Computed values

compound & symmetry & case & experiment & functional & remark & theoretical band gap [eV] \\
\hline
Na₂Bi₂O₂SSe & No. 99 & -1.5% uniaxial strain along [001] & - & HSE06 & - & 1.6 \\
PdNi₂Al & No. 123 & -1.5% uniaxial strain along [001], other dimensions held & - & HISS & doubtful: it relaxed to a cell whose proportions differ from the given one's by over 8% & 0.0 \\
SrCaHf₂N₄ & No. 99 & +0.8% biaxial strain in the (001) plane & - & HSE06 & - & 2.6 \\
MgSc2ZrO6 & R3 & - & - & HSE06 & - & 6.1 \\
rhombohedral elemental antimony & - & +1% biaxial strain in the (11-20) plane & unstrained Sb (amorphous): band gap 0.1 eV & PBEsol+SOC & - & 0.0 \\
SrNiRuGe₂ & No. 119 & - & - & rMS-RPBEl & - & 0.0 \\
HfTiFe₁₀ & No. 12 & - & - & PBEsol & doubtful: it relaxed to a cell whose proportions differ from the given one's by over 8% & 0.0 \\
Zn₃AsCl₃ & No. 6 & - & - & HSE06 & - & 2.1 \\
Ti3TaO & Pm-3m & - & - & HSE06 & - & 0.0 \\
Nb₂B & No. 160 & - & - & HISS & - & 0.0 \\
BaSrPdAg & F-43m & - & - & HISS & - & 0.0 \\
MgPbF6 & R-3 & - & - & DD-r2SCANH & - & 8.6 \\
IrN2 & P21/c & +2.4% biaxial strain in the (010) plane, other dimensions held & - & HSE06 & - & 1.0 \\
BaSrMgP₂ & No. 36 & - & - & PBE0 & - & 2.4 \\
NaAg3ZrSe4 & P-43m & -1% biaxial strain in the (111) plane & - & PBEsol & - & 1.1 \\
FeGa₂Al₆ & No. 189 & - & - & r2SCAN+rVV10 & - & 0.0 \\
Ba₂WO₅ & No. 62 & +1% uniaxial strain along [001] & unstrained Ba2WO5 (Pnma): band gap 3.9 eV (powder, UV-vis diffuse reflectance) & LDA & - & 2.7 \\
CaMg₂NBi & No. 123 & on the lattice of CaMg2NSb & - & HSE06 & - & 0.2 \\
Cd₈S₇O & No. 156 & - & - & B3LYP & - & 2.0 \\
AlPN₂ & No. 115 & on the lattice of AlBN2 & - & HSE06 & - & 0.0 \\
DyRu2P2 & I4/mmm & - & - & HSE06 & - & 0.0 \\
In₂Ga₂AsP₂Sb & No. 3 & at 1 GPa & - & HSE06 & - & 0.7 \\
LaIr₃Rh₂ & No. 191 & - & - & MS-PBEl & - & 0.0 \\
marcasite osmium dinitride & - & - & - & HSEsol & - & 0.0 \\